Computed values

At the PBEsol level, SnPbO3 (space group Pm-3m) shows a calculated band gap of 0.00 eV. As measured, SnPbO3 (Fd-3m) has a band gap of 2.8 eV (powder, UV-vis diffuse reflectance).